crystal, symmetry, measured, theory, volume [Å³ per atom]
zirconium oxysulfide, No. 166, ZrOS (P213): volume = 15.40 Å³/atom (diffraction), r2SCAN, 17.4